crystal & space group & system & method & remark & result & experiment \\
\hline
TiSi$_{3}$O$_{8}$ & P3m1 & (10$\bar{1}$0) in-plane biaxial strain of +1.5% & optB88-vdW & doubtful & electron effective mass 5.04 electron masses & - \\
Cu$_{3}$ZnO$_{4}$ & Pm$\bar{3}$m & - & SevenNet-l3i5 (machine-learned potential) & - & lowest optical phonon at the zone centre (negative if imaginary) 124.7 cm⁻¹ & - \\
ScGa3O6 & Cm & +2% biaxial strain in the (001) plane & GFN1-xTB (tight binding) & - & volume 11 Å³ per atom & - \\
K$_{2}$PtC$_{2}$ & P$\bar{3}$m1 & - & DFT-PBEsol & - & electron effective mass 0.25 electron masses & - \\
RhNiCuAl$_{3}$ & Amm2 & - & DFT-PBEsol & - & density of states within about 0.2 eV of the Fermi level 0.335 states/eV per atom & - \\
AuCuSn2 & P-3m1 & +3% uniaxial strain along [0001] & DFT (LDA) & - & density of states within about 0.2 eV of the Fermi level 0.323 states/eV per atom; mean Fermi velocity 11.24 10⁵ m/s; uniaxial stress, positive in tension 3.857 GPa & - \\
LiPO$_{2}$H$_{2}$ & C2/m & - & DFT (LDA) & - & electron effective mass 1.07 electron masses & - \\
Ta$_{4}$VC$_{5}$ & R$\bar{3}$m & - & DFT-r2SCAN & - & volume 11 Å³ per atom & - \\
Ga2AlP2As & P3m1 & at 6 GPa & HSE06@PBE & - & theoretical band gap 2.0 eV & - \\
ordered Hf$_{0.75}$Ti$_{0.25}$N & R$\bar{3}$m & (10$\bar{1}$0) in-plane biaxial strain of +1.6% & DFT-PBEsol & - & volume 11 Å³ per atom & - \\
ordered In$_{0.5}$Ga$_{0.5}$Te & - & two-dimensional structure & rev-vdW-DF2 & - & theoretical smallest direct gap 1.415 eV & - \\
RuCu2Al6 & Cmmm & - & DFT-PBEsol & - & formation energy -0.2 eV per atom & - \\
merenskyite (palladium ditelluride) & - & +2% biaxial strain parallel to (0001), zero out-of-plane strain & DFT-r2SCAN & - & theoretical band gap 0.0 eV & unstrained PdTe2 (P-3m1): band gap = 0 eV (a metal, no gap) \\
AlTaO4 & P-421m & - & DFT-HSE06 & - & theoretical smallest direct gap 5.214 eV & - \\
GeSi$_{2}$O$_{6}$ & C2 & uniaxial strain ε = -0.75% along [001] & HSE06@PBE & - & theoretical band gap 6.5 eV & - \\
HfTi$_{2}$N$_{3}$ & Immm & uniaxial strain ε = -2.4% along [100] & DFT-PBE & - & volume 10 Å³ per atom & - \\
Ba2TiTaO6 & P4/mmm & -3% biaxial strain in the (001) plane, other dimensions held & DFT-r2SCAN & - & density of states within about 0.2 eV of the Fermi level 0.196 states/eV per atom & - \\
Nb$_{3}$IrSi$_{4}$ & Pm & - & DFT-PBE & doubtful: it includes the strain energy of another functional's geometry & formation energy -0.4 eV per atom & - \\
t-zirconium(IV) oxide & - & (001) in-plane biaxial strain of -2% & DFT-PBE & - & energy relative to the unstrained cell 16.22 meV/atom; mean in-plane stress, positive in tension -11.16 GPa & - \\
NaCuB$_{2}$Te$_{4}$ & I422 & - & PBE+D3(BJ) & doubtful: it includes the strain energy of another functional's geometry & formation energy 0.2 eV per atom & - \\
AlCu & R-3m & +2.4% uniaxial strain along [0001] & PET-OMat-S (machine-learned potential) & without LO-TO splitting & highest zone-center phonon 269 cm⁻¹ & - \\
ZrTiTa$_{4}$Si$_{12}$ & P2 & - & DFT-r2SCAN & - & density of states within about 0.4 eV of the Fermi level 0.241 states/eV per atom & - \\
WMoO$_{5}$ & Amm2 & +3.6% biaxial strain parallel to (001), zero out-of-plane strain & DFT-PBEsol & - & density of states within about 0.2 eV of the Fermi level 0.409 states/eV per atom; energy relative to the unstrained cell 56.17 meV/atom; mean in-plane stress, positive in tension 17.76 GPa & - \\
Y2TaNbO8 & C2 & - & DFT-PBEsol & - & shortest distance from Y to its first shell of neighbours 2.282 Å; longest distance from Y to its first shell of neighbours 2.435 Å & - \\